Simulation summary

formula	symmetry	case	method	remark	result	observed
In₆N₅P	P3m1	-	SCAN	-	average DOS within approximately ±0.4 eV of the Fermi level 0.056 states/eV per atom	-
WSnS₂Te₂	Imm2	-	LAK	-	average DOS within approximately ±0.4 eV of the Fermi level 0.359 states/eV per atom	-
D03 Mn₃Ga	-	AFM, alternating (110) planes	WC	-	average DOS within approximately ±0.4 eV of the Fermi level 1.126 states/eV per atom; maximum local spin moment 2.064 μB; ΔE vs. FM start -39.05 meV per Mn atom	Mn3Ga (D0_22, I4/mmm): ordered moment = 3.29 μB (for Mn, 2b site, total magnitude, tilted 21 deg from c-axis, neutron diffraction)
Pt₃Ni₅Ge₂Si₂	P3m1	-	DFT (r2SCAN)	-	average DOS within approximately ±0.4 eV of the Fermi level 0.386 states/eV per atom	-
TaMo2N3	P-6m2	+2% uniaxial strain along [0001]	DFT (PBE)	-	average DOS within approximately ±0.4 eV of the Fermi level 0.411 states/eV per atom	-
WMo₂VSe₈	P-6m2	+1.5% (0001) biaxial strain, out-of-plane dimension fixed	r2SCAN+rVV10	-	average DOS within approximately ±0.4 eV of the Fermi level 0.120 states/eV per atom; DOS spin polarization near EF -13.49 %; maximum local spin moment 1.113 μB	-
Mn₂PdZn	P4/mmm	-	rVV10	-	average DOS within approximately ±0.4 eV of the Fermi level 0.860 states/eV per atom; maximum local spin moment 3.521 μB	-
Mo₂CrN₃	Cmc2₁	+2.4% (001) biaxial strain	DFT (PBEsol)	-	average DOS within approximately ±0.4 eV of the Fermi level 0.647 states/eV per atom; E(ε) − E(0) 19.39 meV per atom; average of the two in-plane principal stresses (tension taken as positive) 13.40 GPa	-
Li2PbGeS4	P-421m	-	r2SCAN+rVV10	-	average DOS within approximately ±0.4 eV of the Fermi level 0.201 states/eV per atom	-
GaSb₁₁	Cm	-	DFT (PBEsol)	doubtful	average DOS within approximately ±0.4 eV of the Fermi level 0.362 states/eV per atom	-
PdS₂ (palladium disulfide)	Pbca	uniaxially strained by -3% along [001], zero transverse strain	DFT (LDA)	-	average DOS within approximately ±0.4 eV of the Fermi level 0.264 states/eV per atom	-
Ga₃Al₃N₄As₂	Pmm2	under uniaxial strain of +1% in the [010] direction	MS2	-	average DOS within approximately ±0.4 eV of the Fermi level 0.095 states/eV per atom	-
HfTiV₂O₈	C222	-0.5% (010) biaxial strain	DFT (PBEsol)	-	average DOS within approximately ±0.4 eV of the Fermi level 0.427 states/eV per atom; DOS spin polarization near EF 89.29 %; maximum local spin moment 0.958 μB; E(ε) − E(0) 0.603 meV per atom; average of the two in-plane principal stresses (tension taken as positive) -1.504 GPa	-
NbMo₃Se₈	Imm2	-	rev-vdW-DF2	doubtful	average DOS within approximately ±0.4 eV of the Fermi level 0.288 states/eV per atom	-
Ta₃WMo₄N₄	P4mm	+1.5% (001) biaxial strain	DFT (LDA)	-	average DOS within approximately ±0.4 eV of the Fermi level 0.316 states/eV per atom	-
Ru5Co3Al8	Pmmm	+3.38% shear strain between [010] and [001]	DFT (PBEsol)	-	average DOS within approximately ±0.4 eV of the Fermi level 0.613 states/eV per atom; E(ε) − E(0) 5.925 meV per atom; shear stress 4.527 GPa	-
fcc cobalt	-	in the ferromagnetic phase	RPBE	-	average DOS within approximately ±0.4 eV of the Fermi level 1.050 states/eV per atom; DOS spin polarization near EF -67.53 %; maximum local spin moment 1.637 μB	Co (cubic close-packed (fcc), nanocrystalline, Fm-3m): ordered moment = 1.8 μB (film, 21.6 nm, for Co, 300 K, SQUID magnetometry)
WVO₄	P2₁/c	treated as non-magnetic	DFT (PBE)	-	average DOS within approximately ±0.4 eV of the Fermi level 0.587 states/eV per atom; energy relative to the solution obtained from ferromagnetic initial spins 84.12 meV per V atom	-
CdPbAs₂	Aem2	-	DFT (PBEsol)	-	average DOS within approximately ±0.4 eV of the Fermi level 0.180 states/eV per atom	-
mu-Nb₇Co₆	-	+4.5% (0001) biaxial strain	DFT (r2SCAN)	-	average DOS within approximately ±0.4 eV of the Fermi level 1.059 states/eV per atom	-
WSnSe4	Pmn21	at 1 GPa	DFT (PBEsol)	-	average DOS within approximately ±0.4 eV of the Fermi level 0.410 states/eV per atom	-
Ta2W3Ge2Si8	Fmm2	+3% biaxial strain in the (001) plane, other dimensions held	optB88-vdW	-	average DOS within approximately ±0.4 eV of the Fermi level 0.269 states/eV per atom	-
Li₈VO₆	R-3	+2% (0001) biaxial strain	DFT (PBEsol)	doubtful	average DOS within approximately ±0.4 eV of the Fermi level 0.243 states/eV per atom; DOS spin polarization near EF 99.93 %	-
Nb₃TaC₃Si	P3m1	-	DFT (PBEsol)	-	average DOS within approximately ±0.4 eV of the Fermi level 0.434 states/eV per atom	-